[HSE06] ordered Na0.5Li0.5AuPbTe2 (P2), -3% uniaxial strain parallel to [100]: calculated minimum direct band gap = 1.952 eV, energy difference ΔE with respect to the unstrained lattice = 2.566 meV/atom, longitudinal stress in uniaxial tension (+) or compression (−) = -0.852 GPa
[HSE06] ordered CdS0.8Se0.2 (R3m), under 8 GPa pressure: calculated minimum direct band gap = 1.920 eV
[HSE06] MgZn2S3 (magnesium zinc sulfide) (P3m1): calculated minimum direct band gap = 3.563 eV
[LAK] Li3TaS3Te (R3m): calculated minimum direct band gap = 3.283 eV
[N12-SX] WN2 (tungsten nitride) (P-6m2), -2.4% biaxial strain parallel to (10-10): calculated minimum direct band gap = 2.269 eV
[PBE0] SrAgSCl (P4/nmm), -2.4% uniaxial strain parallel to [001]: calculated minimum direct band gap = 2.846 eV
[HSE06] ordered Ge0.25Si0.75 (R-3), ε = +1% along [0001], all other strain components zero (remark: doubtful): calculated minimum direct band gap = 0.242 eV
[GW (G₀W₀@PBEsol)] ordered In0.5Ga0.5N (P3m1), -3% uniaxial strain parallel to [0001]: calculated minimum direct band gap = 1.264 eV; vs measured: In0.5Ga0.5N (alloy, wurtzite, P63mc): band gap 1.75 eV (film, 295 K, optical absorption)
[HSE06] Sr2Sc2O2S3 (C2/m): calculated minimum direct band gap = 3.323 eV
[SCAN0] LiAgTe (lithium silver telluride) (F-43m): calculated minimum direct band gap = 2.025 eV
[vdW-DF3-opt1] ordered Cs0.5Li0.5CuBr2 (I222): calculated minimum direct band gap = 2.757 eV
[SCAN] RbCaSbI6 (P312): calculated minimum direct band gap = 2.733 eV
[evGW0@r2SCAN] Na2HgCl4 (sodium mercury chloride) (Cmmm): calculated minimum direct band gap = 5.066 eV
[HSE06+D3] GaSCl (P21/m): calculated minimum direct band gap = 4.331 eV
[HSE06] ordered Mg0.2Zn0.8S0.2Se0.8 (R3m): calculated minimum direct band gap = 2.593 eV
[HSE06] In2GeTe (I-42d), (001) in-plane biaxial strain of +1.6%, no out-of-plane cell relaxation: calculated minimum direct band gap = 0.257 eV